DFT results

formula & symmetry & system & method & remark & result & expt. \\
\hline
rhombohedral ordered In$_{0.25}$Ga$_{0.75}$P$_{0.875}$As$_{0.125}$ & R3m & Si replacing Ga (site 5 of 6), sublattice concentration 1/18 & TM & doubtful: it includes the strain energy of another functional's geometry & substitution energy 1.36 eV & - \\
tetragonal PdSe & P4$_{2}$/m & C replacing Se, sublattice concentration 1/16 & r2SCAN & - & density of states within about 0.4 eV of the Fermi level 0.327 states/eV per atom & - \\
Mg3Zn3B2N6 & I4mm & - & r2SCAN & - & onset of strong absorption (10 per μm) 3.914 eV; reflectance at 589 nm 17.28 %; refractive index at 589 nm 2.421; extinction coefficient at 589 nm 0.062; refractive index at 193 nm 2.087; extinction coefficient at 193 nm 0.980 & - \\
CY$_{2}$ & - & (10$\bar{1}$1)-oriented film, approximately 9 Å thick, with Sc on the outermost Y sites & LDA & - & density of states within about 0.2 eV of the Fermi level 0.996 states/eV per atom & - \\
ZrTe & P-6m2 & I substituting for Te, 1 in 18 & HSE06 & - & density of states within about 0.4 eV of the Fermi level 0.266 states/eV per atom & - \\
triclinic Al$_{2}$Ga$_{5}$Sb$_{7}$ & P1 & Pb replacing Ga (site 1 of 3), sublattice concentration 1/10 & r2SCAN & - & lattice constant a 6.213 Å; lattice constant b 7.587 Å; lattice constant c 9.816 Å; mean distance from the doped site to its 4 nearest neighbours 2.937 Å; change in volume per atom 3.154 % & - \\
monoclinic Pt$_{2}$SSe$_{5}$V & Cm & - & MVS & - & largest spin moment on one atom 1.293 μB & - \\
monoclinic ordered Zr$_{2}$N$_{2}$Te$_{0.5}$Se$_{0.5}$ & C2/m & - & PET-OMAD-S (machine-learned potential) & - & formation energy -1.66 eV/atom & - \\
LuInI6 & C2 & sheet, 1 layer & r2SCAN+D3(BJ) & - & cleavage energy 0.17 J/m2 & - \\
tetragonal Na$_{4}$O$_{5}$U & I4/m & (001) surface, film 4.6 angstroms in thickness & r2SCAN+D3(BJ) & - & ionization potential 4.43 eV & - \\
rhombohedral CN$_{2}$Zn & R$\bar{3}$m & - & HSE06 & - & volume 10.8 Å³/atom & CN2Zn (I-42d): volume 13.16 Å³/atom (293 K, diffraction) \\
chalcopyrite As$_{2}$SnZn & - & Si replacing Zn, sublattice concentration 1/10 & HSE06 & doubtful: it includes the strain energy of another functional's geometry & substitution energy 2.58 eV & - \\
tetragonal Ag$_{3}$Ba$_{2}$MgZn$_{4}$ & P$\bar{4}$m2 & - & LDA & - & density of states within about 0.4 eV of the Fermi level 0.559 states/eV per atom & - \\
Y2CuAl3 & Cm & - & r2SCAN & - & density of states within about 0.2 eV of the Fermi level 0.603 states/eV per atom & - \\
monoclinic Ca$_{3}$PdZn$_{8}$ & C2/m & (100) surface, film 8.7 angstroms in thickness & optB88-vdW & doubtful: it includes the strain energy of another functional's geometry & surface energy 1.25 J/m2 & - \\
hexagonal MoN$_{2}$ & P$\bar{6}$m2 & (11$\bar{2}$0) surface, film 14.4 angstroms in thickness & r2SCAN+SOC & - & work function 3.22 eV & - \\